{"compound": "HfZrMoTiO8", "space_group": "P222", "system": "-0.8% uniaxial strain along [010]", "method": "r2SCAN+D3(BJ)", "magnetic moment [Bohr magnetons per atom]": 0.17}
{"compound": "Ag2CdSiSeTe3", "space_group": "P1", "system": "P1 order with 42% unlike pairs", "method": "DFT (r2SCAN)", "E_form [eV per atom]": -0.26}
{"compound": "UIn", "space_group": "P4/mmm", "method": "hybrid DFT (HSE06)", "remark": "doubtful: it relaxed to a cell whose proportions differ from the given one's by over 8%", "calculated electronic band gap [eV]": 0.00}
{"compound": "C6H4S4", "space_group": "P2_1/c", "method": "rVV10", "remark": "without LO-TO splitting", "highest-frequency Γ mode without LO–TO splitting [cm-1]": 3140}
{"compound": "Ba2TiO2S2", "space_group": "P2_1/m", "method": "MACE-MPA-0 (machine-learned potential)", "arithmetic mean of the Voigt and Reuss shear moduli [GPa]": 12.27, "E_Hill [GPa]": 32.95, "VRH Poisson's ratio": 0.342, "vL (polycrystal) [km s⁻¹]": 3.544, "polycrystalline transverse sound velocity [km s⁻¹]": 1.736, "Debye temperature derived from elastic moduli [K]": 200.2}
{"compound": "NaSrLaBr6", "space_group": "P3", "method": "DFT (PBEsol)", "remark": "doubtful", "orientationally averaged effective hole mass (harmonic average) [m₀]": 0.908}
{"compound": "Cs3PoF", "space_group": "Pm-3m", "method": "DFT (r2SCAN)", "D_calc [g cm⁻³]": 5.050, "mean nearest-neighbor separation [Å]": 3.198, "cell length a [Å]": 5.907, "average nearest-neighbor distance at the 2-coordinate Cs site [Å]": 2.953}
{"compound": "K6TiV2F18", "space_group": "P-3m1", "method": "PBE+U", "V/N [Å3/atom]": 18.2}
{"compound": "HfZrAg8", "space_group": "C2/m", "method": "DFT (PBEsol)", "average nearest-neighbor distance at the 12-coordinate Hf site [Å]": 2.925}
{"compound": "SbOBr3", "space_group": "C2/m", "method": "r2SCAN+D3(BJ)", "V/N [Å3/atom]": 26.2}
{"compound": "Co5Ni", "space_group": "Cmmm", "method": "HSEsol", "magnetic moment [Bohr magnetons per atom]": 1.71}
{"compound": "Pd2Co3Ni2", "space_group": "R3m", "method": "DFT (r2SCAN)", "V/N [Å3/atom]": 12.1}
{"compound": "V5Fe", "space_group": "Cmmm", "method": "r2SCAN+rVV10", "electronic density of states near the Fermi level (within about 0.2 eV) [states/eV per atom]": 0.970}
{"compound": "Hf3Br2Cl4", "space_group": "P3m1", "system": "-1.5% biaxial strain in the (0001) plane", "method": "HSE06+D3", "V/N [Å3/atom]": 21.9}
{"compound": "UPdZn", "space_group": "P-62m", "method": "DFT (r2SCAN)", "remark": "not the ground state; doubtful: it includes the strain energy of another functional's geometry", "E_form [eV per atom]": -0.34}
{"compound": "NiAuSn6", "space_group": "R-3", "method": "SevenNet-0 (machine-learned potential)", "E_form [eV per atom]": -0.13}
{"compound": "SiH4", "space_group": "C2/c", "system": "at 2 GPa", "method": "rev-vdW-DF2", "threshold energy for strong absorption (10 per micrometer) [eV]": 6.257, "reflectivity at 589 nm [%]": 8.873, "589 nm refractive index": 1.849, "extinction coefficient at 589 nm": 0.000, "193 nm refractive index": 3.065, "extinction coefficient at 193 nm": 0.291}
{"compound": "Sr2Pt4Ga3Al", "space_group": "P-4m2", "method": "DFT (LDA)", "electronic density of states near the Fermi level (within about 0.2 eV) [states/eV per atom]": 0.530}
{"compound": "zinc-blende GaN", "space_group": "F-43m", "system": "+1.6% uniaxial strain along [110]", "method": "CAM-B3LYP", "V/N [Å3/atom]": 11.5, "experiment": "unstrained GaN (P63mc): volume 11.52 Å³/atom (diffraction)"}
{"compound": "LaH2Br", "space_group": "R-3m", "system": "on the lattice of LaH2I", "method": "DD-r2SCANH", "calculated direct gap Eg,dir [eV]": 4.351}
{"compound": "Ta2TiWCo8", "space_group": "P-4m2", "system": "at 8 GPa", "method": "DFT (r2SCAN)", "589 nm refractive index": 3.240, "193 nm refractive index": 1.325}
{"compound": "Ba2Pt6Si", "space_group": "C2/m", "system": "on the lattice of Ca2Pt6Si", "method": "HISS", "electronic density of states near the Fermi level (within about 0.2 eV) [states/eV per atom]": 0.197}
{"compound": "Mg2Zn2SSe3", "space_group": "R3m", "method": "DFT (PBEsol)", "E_form [eV per atom]": -0.95}
{"compound": "CaLiGa3", "space_group": "I-4m2", "system": "on the lattice of CaZnGa3", "method": "r2SCAN+SOC", "electronic density of states near the Fermi level (within about 0.2 eV) [states/eV per atom]": 0.323}
{"compound": "Ca2AlBiO6", "space_group": "I4/m", "method": "B3PW91", "calculated electronic band gap [eV]": 3.33}
{"compound": "TiPt2Se3Te3", "space_group": "P3m1", "system": "on the lattice of HfPt2Se3Te3", "method": "HSE06+D3(BJ)", "calculated electronic band gap [eV]": 0.00}
{"compound": "LiAlO2", "space_group": "P6_3/mmc", "system": "at 8 GPa", "method": "hybrid DFT (HSE06)", "electron effective mass m* [m₀]": 0.52}
{"compound": "Ca4LiSn2", "space_group": "R-3m", "method": "DFT (r2SCAN)", "D_calc [g cm⁻³]": 3.122, "mean nearest-neighbor separation [Å]": 3.238, "cell length a [Å]": 5.352, "length of lattice vector c [Å]": 26.03, "average nearest-neighbor distance at the 8-coordinate Li site [Å]": 3.330}
{"compound": "SrO", "space_group": "P63/mmc", "system": "+2% biaxial strain in the (11-20) plane, other dimensions held", "method": "DFT (LDA)", "calculated direct gap Eg,dir [eV]": 2.998, "experiment": "unstrained SrO (NaCl structure, Fm-3m): smallest direct gap 5.79 eV (2 K, at X)"}
{"compound": "Zn3HgSSe3", "space_group": "Pm", "method": "DFT (r2SCAN)", "electron effective mass m* [m₀]": 0.11}
{"compound": "Na3VSSe3", "space_group": "R3m", "method": "hybrid DFT (HSE06)", "calculated direct gap Eg,dir [eV]": 2.822, "arithmetic mean of the Voigt and Reuss shear moduli [GPa]": 3.37, "E_Hill [GPa]": 8.94, "second-order elastic constant C11 [GPa]": 12.25, "second-order elastic constant C12 [GPa]": 4.88, "second-order elastic constant C13 [GPa]": 7.85}
{"compound": "Nb5Re2", "space_group": "R-3m", "method": "PET-OMat-S (machine-learned potential)", "lowest optical phonon frequency at Γ (imaginary shown as negative) [cm-1]": 131.1}